{"formula": "Ta₄Ti₃ZrSi₄", "sg": "I4mm, #107", "xc": "r2SCAN meta-GGA", "density of states within about 0.4 eV of the Fermi level [states/eV per atom]": 0.491, "highest zone-centre vibration of the computed cell [cm⁻¹]": 403.9, "energy of mixing from ZrTaSi and TiTaSi in the P4/nmm structure [meV/atom]": 14.06}
{"formula": "MgZnO2", "sg": "R-3m", "xc": "r2SCAN meta-GGA", "formation energy [eV/atom]": -2.30}
{"formula": "SnGe3O6", "sg": "R3", "xc": "optB88-vdW", "remark": "without LO-TO splitting", "highest zone-center phonon frequency [cm-1]": 610}
{"formula": "LaIr3Rh2", "sg": "P6/mmm", "xc": "DFT (PBEsol)", "remark": "without LO-TO splitting", "highest zone-center phonon frequency [cm-1]": 225}
{"formula": "InZnAgCu", "sg": "F4̄3m, #216", "xc": "HSE12", "volume [Å³/atom]": 16.5}
{"formula": "zirconium tetrachloride", "sg": "I4̄2m, #121", "xc": "rVV10", "remark": "without LO-TO splitting", "highest zone-center phonon frequency [cm-1]": 391}
{"formula": "Al₅Hf", "sg": "Cmmm, #65", "xc": "DFT (PBEsol)", "formation energy [eV/atom]": -0.21}
{"formula": "AlSiCN", "sg": "P3m1, #156", "case": "biaxially strained by -1.2% in the (0001) plane", "xc": "r2SCAN meta-GGA", "volume [Å³/atom]": 10.2}
{"formula": "calcium hexafluorosilicate", "sg": "Fm3̄m, #225", "xc": "SevenNet-0 (machine-learned potential)", "shear modulus (Hill average) [GPa]": 25.34, "Young's modulus (Hill average) [GPa]": 66.72, "elastic constant C11 [GPa]": 149.9, "elastic constant C12 [GPa]": 16.05, "elastic constant C44 [GPa]": 11.40, "Poisson's ratio (Hill average)": 0.317}
{"formula": "β-tungsten", "xc": "r2SCAN meta-GGA", "bulk modulus [GPa]": 318, "lab value": "W (Im-3m): bulk modulus 310 GPa (soft)"}
{"formula": "Ni₄PdCr", "sg": "F4̄3m, #216", "xc": "DFT (PBEsol)", "remark": "not the ground state", "volume [Å³/atom]": 11.5}
{"formula": "RhNb", "sg": "Pm3̄m, #221", "case": "in the unit cell of MnRh", "xc": "MS2", "density of states within about 0.2 eV of the Fermi level [states/eV per atom]": 1.465, "mean Fermi velocity [10⁵ m/s]": 4.610}
{"formula": "RbTlHgS2", "sg": "P2/c", "xc": "r2SCAN meta-GGA", "mean electron effective mass [m_e]": 0.45}
{"formula": "PbCl4", "sg": "I-42m", "case": "at 6 GPa", "xc": "HSE06+D3", "calculated smallest direct gap [eV]": 2.598}
{"formula": "La₃As₂Te", "sg": "Immm, #71", "xc": "DFT (PBEsol)", "elastic Debye temperature [K]": 260.0}
{"formula": "AlGaMn₄", "sg": "Cmmm, #65", "xc": "PET-OMat-S (machine-learned potential)", "volume [Å³/atom]": 11.6}
{"formula": "SbInO₃", "sg": "Pnma, #62", "xc": "DFT-LDA", "volume [Å³/atom]": 13.1}
{"formula": "AgCu₂Pd", "sg": "P4/mmm, #123", "case": "in the unit cell of PdCu₂In", "xc": "HSE06 hybrid DFT", "calculated band gap [eV]": 0.00}
{"formula": "Fe₂Sr₂OS₂Cl₂", "sg": "I4/mmm, #139", "case": "+1% axial strain in the [001] direction", "xc": "DFT (PBEsol)", "remark": "without LO-TO splitting", "highest zone-center phonon frequency [cm-1]": 359}
{"formula": "TiMo2", "sg": "Cmcm", "xc": "HSE06 hybrid DFT", "remark": "without LO-TO splitting", "highest zone-center phonon frequency [cm-1]": 289}
{"formula": "V2Ni3Pd", "sg": "Pmm2", "xc": "OFR2", "volume [Å³/atom]": 11.8}
{"formula": "BiAu₅F₈", "sg": "C2/m, #12", "xc": "DFT (PBEsol)", "remark": "doubtful", "mean electronic relative permittivity": 8.610, "long-wavelength refractive index (mean over directions)": 2.934}
{"formula": "In₃Al₃Fe₄Mn₂", "sg": "I4/mmm, #139", "xc": "r2SCAN+rVV10", "net magnetic moment [μB/atom]": 1.38}
{"formula": "Cr₄MnCaSe₈", "sg": "F4̄3m, #216", "case": "+1% [111] uniaxial strain, lateral dimensions fixed", "xc": "PET-OMat-S (machine-learned potential)", "energy relative to the unstrained cell [meV/atom]": 0.684, "uniaxial stress, positive in tension [GPa]": 0.908}
{"formula": "In₂AuSrGe", "sg": "I4mm, #107", "xc": "PET-OMat-S (machine-learned potential)", "formation energy [eV/atom]": -0.48}
{"formula": "zinc-blende boron phosphide", "sg": "F4̄3m, #216", "xc": "PET-OMat-S (machine-learned potential)", "volume [Å³/atom]": 11.7, "lab value": "volume 11.77 Å³/atom (diffraction)"}
{"formula": "Mg2NiZn", "sg": "Fm-3m", "xc": "HSE06 hybrid DFT", "calculated band gap [eV]": 0.00}
{"formula": "Mo₄Ta", "sg": "I4/m, #87", "case": "biaxially strained by +3.6% in the (001) plane", "xc": "CHGNet 0.3.0 (machine-learned potential)", "lowest optical phonon at the zone centre (negative if imaginary) [cm⁻¹]": 59.57}
{"formula": "AlNi₂Mg", "sg": "Fm3̄m, #225", "xc": "r2SCAN meta-GGA", "volume [Å³/atom]": 12.5}
{"formula": "HgCd₂S₂Te", "sg": "Imm2, #44", "xc": "HSE06 hybrid DFT", "remark": "without LO-TO splitting", "highest zone-center phonon frequency [cm-1]": 272}
{"formula": "zinc-blende CdSe", "sg": "F-43m", "xc": "GW (G0W0 from PBEsol)", "calculated band gap [eV]": 1.19, "lab value": "band gap 1.71 eV (zinc blende)"}
{"formula": "GaAl₃N₄", "sg": "Cm, #8", "xc": "r2SCAN meta-GGA", "mean distance from Al to its 4 nearest neighbours [Å]": 1.894, "mean distance from Ga to its 4 nearest neighbours [Å]": 1.942}